crystal & symmetry & case & theory & calculated energy gap [eV] & expt. \\
\hline
TaV10Zr & C2/m, monoclinic & - & DFT (r2SCAN) & 0.00 & - \\
AlCl6Sc & C2, monoclinic & - & r²SCAN+D3(BJ) & 4.16 & - \\
AsBaFe2Sb & I4mm, tetragonal & - & PBEsol+SOC & 0.00 & - \\
Al5N2P2Sb & R3m, rhombohedral & +2.25% strain along the [11-20] axis, no transverse cell relaxation & HSE12s & 0.00 & - \\
RuSi2 & I4/mcm, tetragonal & lattice parameters set to CoSi2 values & hybrid DFT (HSE06) & 0.00 & - \\
CsHO & Cmc2_1, orthorhombic & - & SOGGA11-X & 7.24 & - \\
In2Al3N5 & R3m & +1% biaxial strain in the (0001) plane & hybrid DFT (HSE06) & 2.13 & - \\
MoS4W & P-6m2, hexagonal & +1.5% (0001) biaxial strain & DFT-LDA & 0.58 & unstrained MoS4W (alloy, P63/mmc): band gap 1.4 eV (photoluminescence at ambient conditions) \\
BLiSe2 & I-42d, tetragonal & under 1.5 GPa pressure & DFT (PBEsol) & 1.70 & - \\
Cd2Ru & I4/mcm, tetragonal & lattice parameters set to RuSn2 values & HISS & 0.00 & - \\
ferroelectric LiNbO3 & R3c & -0.5% biaxial strain in the (11-20) plane & DFT (r2SCAN) & 4.00 & unstrained LiNbO3 (trigonal, R3c): band gap 4.0 eV \\
CCa2Ge2Os2 & C2/m, monoclinic & shear strain of +2.4% between the [010] and [001] directions & DFT (r2SCAN) & 0.00 & - \\
MgCd4Te2Se3 & P1 & - & DFT (r2SCAN) & 1.44 & - \\
CSiZr3 & Pm-3m, cubic & - & BEEF-vdW & 0.00 & - \\
Ca3At4I2 & P-1 & - & r²SCAN+D3(BJ) & 3.68 & - \\
AsGa3NP & Imm2, orthorhombic & - & r²SCANh & 0.67 & - \\